{"compound": "Ag3Zn6Ga2", "space_group": "C2/m", "method": "r2SCAN", "Ag 4d orbital occupancy per atom": 9.9, "occupied Ag 4d band center relative to the Fermi level [eV]": -5.40, "Zn 3d orbital occupancy per atom": 10, "occupied Zn 3d band center relative to the Fermi level [eV]": -7.87, "Ga 4s orbital occupancy per atom": 1.5, "occupied Ga 4s band center relative to the Fermi level [eV]": -5.96}
{"compound": "Tl2PbBr2F2", "space_group": "I4/mmm", "method": "r²SCAN+rVV10", "conduction-band effective mass parallel to the ab plane [m_0]": 0.86, "c-axis electron effective mass [m_0]": 0.38}
{"compound": "KNaSc2Cl8", "space_group": "P2/m", "method": "r²SCAN+SOC", "r2SCAN-calculated gap including spin-orbit effects [eV]": 3.58}
{"compound": "Ba2CeYO6", "space_group": "P21/c", "method": "r2SCAN", "ρλ along the worst axis [×10⁻¹⁶ Ω m²]": 33.3, "spin polarization of the current [%]": -100}
{"compound": "MnAu8", "space_group": "I4/mmm", "method": "r2SCAN", "closest Au–Au contact distance [Å]": 2.84, "closest Mn–Au contact distance [Å]": 2.87}
{"compound": "MnSb2H4F16", "space_group": "P-1", "method": "r²SCAN+U+rVV10", "formation energy from the elements [eV atom⁻¹]": -2.3}
{"compound": "CsSc(SeO3)2", "space_group": "Pnma", "method": "r2SCAN", "slope of Eg versus pressure [meV/GPa]": -9.2, "calculated ∂Eg/∂(ln V) [eV]": 0.23, "calculated volume deformation potential of the minimum direct band gap [eV]": 0.03, "B [GPa]": 25.2}
{"compound": "CsLiHfF6", "space_group": "P-31c", "method": "HSE06", "calculated energy gap [eV]": 9.1}
{"compound": "Dy5B2C5", "space_group": "P4/ncc", "method": "r2SCAN", "C11 [GPa]": 242, "C12 [GPa]": 56.7, "C13 [GPa]": 57.0, "C33 [GPa]": 246, "C44 [GPa]": 59.3, "C66 [GPa]": 93.6}
{"compound": "La2RuPd", "space_group": "P4/mmm", "method": "r2SCAN", "La 5d orbital occupancy per atom": 2.1, "occupied La 5d band center relative to the Fermi level [eV]": -2.23, "La 4f orbital occupancy per atom": 0.2, "occupied La 4f band center relative to the Fermi level [eV]": -1.70, "Ru 4d orbital occupancy per atom": 7.4, "occupied Ru 4d band center relative to the Fermi level [eV]": -1.67}
{"compound": "SbP2O7", "space_group": "P21", "system": "Mössbauer hyperfine parameters of 121Sb", "method": "r2SCAN", "antimony isomer shift referenced to InSb [mm/s]": -3.28, "Sb Mössbauer quadrupole coupling constant e²qQ [mm/s]": -1.38, "electric field gradient Vzz at Sb [×10²¹ V/m²]": 3.15, "ηQ(Sb)": 0.77}
{"compound": "Ba2AmTeO6", "space_group": "R-3", "method": "r2SCAN", "magnitude of the spin contribution to the americium magnetic moment in the presence of SOC [Bohr magnetons]": 5.12, "total spin magnetic moment with spin-orbit coupling [μB per formula unit]": 5.83}
{"compound": "CaYAuTe2Se", "space_group": "Cmcm", "method": "r²SCAN+rVV10 shifted to the HSE06 gap", "refractive index n along [100] at λ = 589 nm": 3.71, "refractive index for 589 nm light polarised parallel to the b-axis": 3.77, "index of refraction for c-polarized light (589 nm)": 3.54}
{"compound": "Mn3Ru4Ga", "space_group": "Pmmm", "method": "r2SCAN", "intraband plasma frequency [eV]": 3.94, "Fermi-surface rms average of vF [×10⁵ m/s]": 3.74, "interconnect figure of merit ρλ [×10⁻¹⁶ Ω m²]": 13.0, "ħω_p,min [eV]": 3.20, "highest plasma frequency ωp in any direction [eV]": 4.80, "ρλ product along the best axis [×10⁻¹⁶ Ω m²]": 9.48}
{"compound": "ScPd8Sb2", "space_group": "Immm", "method": "r2SCAN", "color coordinate L*": 78, "a* value": 1, "CIE b*": 1, "C* (CIELAB color)": 2}
{"compound": "Mg8Zn2Ga3", "space_group": "Cmmm", "method": "r2SCAN", "mean net atomic charge of Mg from Bader analysis [e]": 1.44, "mean net atomic charge of Zn from Bader analysis [e]": -2.58, "mean net atomic charge of Ga from Bader analysis [e]": -2.11}
{"compound": "Ti3Ru4Al", "space_group": "I4/mmm", "method": "r2SCAN", "mean atoms-in-molecules (AIM) basin volume for Ti [Å^3]": 9.0, "mean atoms-in-molecules (AIM) basin volume for Ru [Å^3]": 20.0, "mean atoms-in-molecules (AIM) basin volume for Al [Å^3]": 6.0}
{"compound": "BaCu2ZrSe4", "space_group": "I222", "method": "r²SCAN+rVV10", "formation energy from the elements [eV atom⁻¹]": -1.2}
{"compound": "SrYAuTe2Se", "space_group": "Cmcm", "method": "r²SCAN+rVV10", "E_above_hull [meV/atom]": 63, "energy of cohesion [eV atom⁻¹]": 4.45, "volumetric mass density [g/cm³]": 6.96, "formation enthalpy with spin-orbit coupling [eV atom⁻¹]": -1.470}
{"compound": "Co2FeAl", "space_group": "P4/mmm", "method": "r2SCAN", "formation energy from the elements [eV atom⁻¹]": -0.4, "lab value": "Co2FeAl (alloy, Pm-3m): formation enthalpy = -90 kJ/mol (298 K, high-temperature direct synthesis calorimetry)"}
{"compound": "SrAuZn2Ge", "space_group": "I4mm", "method": "r2SCAN", "optical reflectivity R at 450 nm [%]": 56, "optical reflectivity R at 550 nm [%]": 51, "optical reflectivity R at 633 nm [%]": 47, "optical reflectivity R at 650 nm [%]": 47}
{"compound": "monoclinic Cr3Se4", "method": "r2SCAN", "DOS(EF) [per eV per atom]": 0.27}
{"compound": "Rb3Fe(PO4)2", "space_group": "C2/m", "method": "r²SCAN+U", "Rb 4p orbital occupancy per atom": 6.0, "DOS-weighted average of E − E_VBM over occupied Rb 4p states [eV]": -9.05, "Fe 3d orbital occupancy per atom": 5.6, "DOS-weighted average of E − E_VBM over occupied Fe 3d states [eV]": -6.08, "P 3p orbital occupancy per atom": 1.1, "DOS-weighted average of E − E_VBM over occupied P 3p states [eV]": -4.78}
{"compound": "Ag2Sc2US6", "space_group": "C2/m", "method": "r2SCAN", "splitting between the top valence band and the next same-spin band [eV]": 0.01}